Task: estimate the PBEsol+U result for LiMg6InO8 [P4/mmm] (on the lattice of LiMg6GaO8).
Answer: calculated E$_g$ (direct) 2.808 eV

Task: estimate the PBE0@PBE result for Li6SiMoO8 [Pm] (+3% biaxial strain in the (001) plane).
Answer: calculated E$_g$ (direct) 5.450 eV

Task: estimate the DFT-LDA result for Y$_3$Al$_2$ [P4$_2$/mnm] (under uniaxial strain of +2.4% in the [001] direction).
Answer: cell volume per atom 24.5 Å³ per atom

Q: What does DFT (PBE) give for Sn$_2$CGe [P3m1]?
A: The density is 5.886 g/cc, the mean nearest-neighbour distance is 2.349 Å, the length of lattice vector a is 3.953 Å, the lattice constant c is 6.712 Å and the average Sn-site bond length (first coordination sphere) is 2.329 Å.

Q: What does MACE-MPA-0 (machine-learned potential) give for Ti3IrSi4 [Pm] (-1% biaxial strain in the (001) plane)?
A: The E(ε) − E(0) is 1.736 meV per atom and the average in-plane stress (tensile positive) is -1.951 GPa.

Task: estimate the r2SCAN meta-GGA result for ZrWO5 [Pm] (+2% biaxial strain in the (001) plane) (remark: doubtful).
Answer: E(ε) − E(0) 9.490 meV per atom

Q: What does DFT (PBEsol) give for W$_3$MoO$_{12}$ [Pmm2] (-3% biaxial strain parallel to (001))?
A: The calculated electronic band gap is 0.28 eV.

Task: estimate the DFT (PBEsol) result for a two-dimensional structure of In$_8$Te$_4$Se$_3$S (under an in-plane biaxial strain of +3%).
Answer: conduction-band effective mass 0.18 mₑ

Task: estimate the DFT (PBEsol) result for Ru$_2$AsS [Pmm2] (at a pressure of 15 GPa).
Answer: cell volume per atom 14.1 Å³ per atom

Task: estimate the PBEsol+D3(BJ) result for Na3OCl [Pm-3m].
Answer: hole effective mass (harmonic mean over directions) 1.582 mₑ

Q: What does DFT (PBEsol) give for WMo$_6$C$_7$ [P$\bar{6}$m2] (at a pressure of 2 GPa)?
A: The length of lattice vector a is 2.885 Å, the lattice constant c is 19.63 Å, the density is 9.901 g/cc, the mean nearest-neighbour distance is 2.177 Å, the minimum first-shell distance around C is 2.175 Å and the distance from C to its farthest first-shell neighbor is 2.182 Å.

Task: estimate the DFT (PBE) result for CdSb4 [P21/c].
Answer: length of lattice vector a 6.223 Å, lattice parameter b 6.028 Å, lattice constant c 9.052 Å, density 5.864 g/cc, mean nearest-neighbour distance 2.877 Å and lattice angle β of the conventional cell 90.60 degrees

Q: What does SevenNet-0 (machine-learned potential) give for WCr$_2$B$_3$ [Cmcm]?
A: The cell volume per atom is 9.2 Å³ per atom.

Q: What does PBEsol+D3(BJ) give for HgS [P6$_3$mc] (+0.75% biaxial strain parallel to (0001))?
A: The cell volume per atom is 24.9 Å³ per atom.
Measurements on unstrained HgS (F-43m) find a volume of 25.05 Å³/atom (diffraction).

Task: estimate the DFT (PBEsol) result for SnGeO4 [Cmmm] (+3% biaxial strain in the (010) plane) (remark: doubtful: the result may owe much to the strain of another method's geometry).
Answer: calculated electronic band gap 0.00 eV

Q: What does SevenNet-0 (machine-learned potential) give for NiCu$_3$Al$_8$ [C2] (remark: without LO-TO splitting)?
A: The top zone-centre optical mode is 283 cm⁻¹.

Task: estimate the LAK result for Na$_6$GeTe [P$\bar{6}$m2] (remark: doubtful: it includes the strain energy of another functional's geometry).
Answer: ΔE$_f$ -0.36 eV/atom

Task: estimate the DFT (PBEsol) result for Co$_6$RuPtC$_2$ [P4/mmm] (remark: doubtful).
Answer: max. atomic spin moment m$_s$ 1.130 μ_B

Q: What does DFT-LDA give for Ge2SbGaTe5 [P3m1]?
A: The mean density of states in a window of roughly ±0.2 eV centred on E$_F$ is 0.302 states/eV per atom.

Task: estimate the DFT (PBEsol) result for GdLaNi$_4$ [F$\bar{4}$3m].
Answer: mean density of states in a window of roughly ±0.2 eV centred on E$_F$ 0.491 states/eV per atom, spin polarisation in the vicinity of the Fermi level -9.81 % and max. atomic spin moment m$_s$ 6.779 μ_B

Q: What does DFT (PBEsol) give for NiSn [Pm$\bar{3}$m] (keeping the NiAl lattice)?
A: The mean density of states in a window of roughly ±0.2 eV centred on E$_F$ is 0.339 states/eV per atom, the average Fermi velocity is 6.129 10⁵ m/s and the max. atomic spin moment m$_s$ is 0.000 μ_B.

Q: What does DFT (PBE) give for WMo3S4Te4 [Pm] (+1.5% biaxial strain in the (001) plane)?
A: The hole effective mass (harmonic mean over directions) is 1.030 mₑ.

Q: What does PBE+D3(BJ) give for InAl$_5$N$_3$As$_3$ [P3m1] (at a pressure of 6 GPa)?
A: The cell volume per atom is 15.2 Å³ per atom.

Task: estimate the DFT (PBE) result for Ba2HoVTe5 [Cmc21].
Answer: cell volume per atom 36.1 Å³ per atom

Task: estimate the GFN1-xTB (tight binding) result for Ge$_3$Si$_{13}$ [Pm] (+1.5% biaxial strain parallel to (001)).
Answer: hole effective mass (harmonic mean over directions) 0.307 mₑ

Q: What does DFT (PBE) give for TaMoN2 [P63/mmc] (-1.5% biaxial strain in the (10-10) plane)?
A: The calculated electronic band gap is 0.00 eV.

Task: estimate the DFT (PBE) result for Ni3N [P6322] (+1% biaxial strain in the (0001) plane).
Answer: lattice strain perpendicular to the (0001) planes -1.128 %

Task: estimate the PET-OMat-S (machine-learned potential) result for ordered Ba0.5Sr0.5HfO3 [#123].
Answer: elastic stiffness constant C$_{44}$ 84.36 GPa, Poisson's ratio (Voigt–Reuss–Hill average) 0.245, longitudinal wave speed c$_L$ in a polycrystal 6.119 km/s, v$_t$ (polycrystal) 3.556 km/s and θ$_D$^el 481.8 K

Q: What does PBE+U give for CaMn4O7 [C2/c]?
A: The ΔE$_f$ is -2.10 eV/atom.

Q: What does DFT (PBE) give for Au3CuSn4 [Pmma]?
A: The mean density of states in a window of roughly ±0.4 eV centred on E$_F$ is 0.365 states/eV per atom.

Task: estimate the DFT (PBE) result for Ca$_2$In$_2$O$_5$ [Ima2].
Answer: lowest zone-centre optic mode frequency (negative when imaginary) 35.20 cm⁻¹

Q: What does PET-MAD-S 1.6 (machine-learned potential) give for β-Si3N4 [P63/m] (+0.75% biaxial strain in the (0001) plane)?
A: The E(ε) − E(0) is 1.943 meV per atom and the average in-plane stress (tensile positive) is 3.977 GPa.